DFT results

## Si3P4 [P63/m], at 0.5 GPa
r²SCAN results
calculated VBM–CBM gap: 0.2 eV

## NiFe [Pm-3m]
PW91 results
magnetization M: 1.7 μ_B/atom
observed: Fe0.5Ni0.5 (alloy, Fm-3m): saturation moment per atom = 1.65 μB (magnetisation)

## CsRbPb2I6 [P4/mmm]
HSE06@PBE results
calculated VBM–CBM gap: 1.7 eV

## SnTiSr2O6 [I4/m], +1.5% strain along the [001] axis, no transverse cell relaxation
LDA results
me*: 0.56 mₑ

## Sn2Zn3Ag3 [Pm]
MACE-MPA-0 (machine-learned potential) results
atomic volume: 20 A^3/atom

## Pb3Si4Ge7 [Cm], lattice parameters set to Sn3Si4Ge7 values
revTPSS results
average DOS within approximately ±0.4 eV of the Fermi level: 0.111 states/eV per atom

## Tl2NiZrTe4 [I-42m]
GGA-PBEsol results
heat of formation: -0.3 eV per atom

## AlGa2LuO6 [Cm], +3% biaxial strain parallel to (001), zero out-of-plane strain
PBE+D3(BJ) results
E_strain: 20.63 meV per atom
avg. in-plane stress (+ = tension): 8.697 GPa

## Sb2OSeTe [R3m]
r2SCAN+rVV10 results
remark: doubtful: the gap is so narrow that the bands may be crossed or inverted
calculated VBM–CBM gap: 0.1 eV

## MoSTe, sheet, -2% uniaxial strain along the shortest lattice vector
HSE06@PBE results
calculated direct band gap: 1.950 eV

## YSc4AlN6 [C2]
GGA-PBE results
atomic volume: 12 A^3/atom

## Ga2NAs [P-4m2], +2.25% shear strain between [100] and [001]
WC results
calculated VBM–CBM gap: 0.0 eV